Simulation summary

| crystal | symmetry | case | functional | result | experiment |
|---|---|---|---|---|---|
| Y3Pt4 | No. 148 | - | r2SCAN | density ρ 12.12 g/cm^3; average nearest-neighbour interatomic distance 2.845 Å; lattice parameter a 13.20 Å; c lattice constant 5.706 Å; first-shell ⟨d⟩ at the Pt site 3.064 Å | - |
| HfTiN2 | No. 59 | - | PBE | density ρ 9.845 g/cm^3; average nearest-neighbour interatomic distance 2.185 Å; lattice parameter a 3.066 Å; b-axis length 5.308 Å; c lattice constant 5.273 Å; average of the 6 shortest interatomic distances from the Ti site 2.178 Å | - |
| wurtzite lithium fluoride | - | - | PBEsol | density ρ 2.158 g/cm^3; average nearest-neighbour interatomic distance 1.864 Å; lattice parameter a 3.095 Å; c lattice constant 4.810 Å; average of the 4 shortest interatomic distances from the F site 1.867 Å | LiF (Fm-3m): density 2.639 g/cm³ (single crystal, 298 K) |
| SnC2O6 | No. 21 | - | PBEsol | density ρ 3.657 g/cm^3; average nearest-neighbour interatomic distance 1.442 Å; lattice parameter a 4.438 Å; b-axis length 8.859 Å; c lattice constant 5.513 Å; average of the 4 shortest interatomic distances from the C site 1.391 Å | - |
| B2 IrAl | - | - | LDA | density ρ 13.78 g/cm^3; average nearest-neighbour interatomic distance 2.579 Å; lattice parameter a 2.978 Å; average of the 8 shortest interatomic distances from the Ir site 2.579 Å | density 13.709 g/cm³ (X-ray), a = 2.983 Å (CsCl type) |
| TaSi2C2Sn | P3m1 | - | PBEsol | density ρ 7.429 g/cm^3; average nearest-neighbour interatomic distance 2.059 Å; lattice parameter a 3.079 Å; c lattice constant 10.34 Å; average of the 10 shortest interatomic distances from the Ta site 2.992 Å | - |
| B2 AuLi | - | - | PBE | density ρ 11.08 g/cm^3; average nearest-neighbour interatomic distance 2.708 Å; lattice parameter a 3.127 Å; average of the 8 shortest interatomic distances from the Li site 2.708 Å | - |
| W2Re2Se7Te | No. 156 | - | PBE+D3(BJ) | density ρ 9.731 g/cm^3; average nearest-neighbour interatomic distance 2.542 Å; lattice parameter a 3.325 Å; c lattice constant 25.32 Å; average of the 6 shortest interatomic distances from the Re site 2.515 Å | - |
| C1b MnCoSb | - | - | PBE | density ρ 7.944 g/cm^3; average nearest-neighbour interatomic distance 2.520 Å; lattice parameter a 5.819 Å; average of the 8 shortest interatomic distances from the Co site 2.520 Å | a = 5.9 Å (cubic fluorite-like) |
| KTlTeCl6 | P42/mmc | - | LDA | density ρ 4.164 g/cm^3; average nearest-neighbour interatomic distance 2.725 Å; lattice parameter a 6.904 Å; c lattice constant 9.767 Å | - |
| CdSn2Se2Te | Imm2 | - | PBEsol | density ρ 6.597 g/cm^3; average nearest-neighbour interatomic distance 2.885 Å; lattice parameter a 4.223 Å; b-axis length 6.069 Å; c lattice constant 12.48 Å; average of the 6 shortest interatomic distances from the Sn site 3.014 Å | - |
| niobium monophosphide | No. 194 | - | r2SCAN | density ρ 6.340 g/cm^3; average nearest-neighbour interatomic distance 2.509 Å; lattice parameter a 3.520 Å; c lattice constant 12.09 Å; average of the 6 shortest interatomic distances from the P site 2.534 Å | NbP (α): density 6.4 g/cm³ (X-ray) |
| tin(IV) oxide | No. 154 | - | PBE | density ρ 4.520 g/cm^3; average nearest-neighbour interatomic distance 1.968 Å; lattice parameter a 5.482 Å; c lattice constant 6.383 Å; shortest interatomic distance involving Sn 1.968 Å | SnO2 (tetragonal, P42/mnm): density 6.85 g/cm³ (298 K) |
| SnCd2Se2Te | No. 164 | - | PBEsol | density ρ 6.913 g/cm^3; average nearest-neighbour interatomic distance 2.896 Å; lattice parameter a 4.172 Å; c lattice constant 10.02 Å; average of the 6 shortest interatomic distances from the Cd site 2.917 Å | - |
| CdHgNi4O8 | No. 216 | - | LDA | density ρ 7.605 g/cm^3; average nearest-neighbour interatomic distance 1.958 Å; lattice parameter a 8.388 Å; average of the 4 shortest interatomic distances from the Hg site 2.158 Å | - |
| SnMgO2 | No. 99 | - | PBE+D3(BJ) | density ρ 4.227 g/cm^3; average nearest-neighbour interatomic distance 2.056 Å; lattice parameter a 3.864 Å; c lattice constant 4.604 Å; average of the 4 shortest interatomic distances from the Mg site 2.002 Å | - |
| calcium digermanide | No. 164 | - | PBEsol | density ρ 4.556 g/cm^3; average nearest-neighbour interatomic distance 2.688 Å; lattice parameter a 4.004 Å; c lattice constant 4.866 Å; average of the 6 shortest interatomic distances from the Ca site 3.004 Å | - |
| rhombohedral bismuth(III) iodide | - | - | PBE+D3(BJ) | density ρ 5.806 g/cm^3; average nearest-neighbour interatomic distance 3.089 Å; lattice parameter a 7.525 Å; c lattice constant 20.64 Å; average of the 6 shortest interatomic distances from the Bi site 3.096 Å | density 5.64 g/cm³ (293 K), a = 7.525, c = 20.72 Å (rhombohedral layered, hexagonal setting, X-ray diffraction) |
| Ta3Li | No. 223 | - | PBEsol | density ρ 13.61 g/cm^3; average nearest-neighbour interatomic distance 2.635 Å; lattice parameter a 5.119 Å; average of the 12 shortest interatomic distances from the Li site 2.862 Å | - |
| willemite-II trisilicon tetranitride | No. 220 | -3% axial strain in the [001] direction | PBE | density ρ 3.445 g/cm^3; average nearest-neighbour interatomic distance 1.749 Å; shortest center-to-vertex distance in the N coordination polyhedron 1.749 Å; longest N–X distance (X = first-shell neighbor) 1.755 Å; mean ε_trans 1.011 % | unstrained Si3N4 (phase not stated): density 3.187 g/cm³ (polycrystal, CVD, pore-free, 0.4 wt% C and 0.2 wt% O impurities) |
| MnNiC2O6 | No. 148 | - | PBE | density ρ 3.939 g/cm^3; average nearest-neighbour interatomic distance 1.469 Å; lattice parameter a 4.717 Å; c lattice constant 15.34 Å; average of the 6 shortest interatomic distances from the Mn site 2.192 Å | - |
| HfZrI4Cl4 | No. 3 | - | PBE+D3(BJ) | density ρ 4.450 g/cm^3; average nearest-neighbour interatomic distance 2.561 Å; lattice parameter a 6.534 Å; b-axis length 8.074 Å; c lattice constant 6.613 Å; conventional unit cell angle β 100.6 deg | - |
| SnSi2C3 | P3m1 | - | PBE | density ρ 4.580 g/cm^3; average nearest-neighbour interatomic distance 1.836 Å; lattice parameter a 3.256 Å; c lattice constant 8.326 Å; average of the 3 shortest interatomic distances from the Sn site 2.100 Å | - |
| tungsten(VI) sulfide | No. 191 | - | PBE | density ρ 4.145 g/cm^3; average nearest-neighbour interatomic distance 2.346 Å; lattice parameter a 9.111 Å; c lattice constant 4.682 Å; average of the 2 shortest interatomic distances from the S site 2.348 Å | - |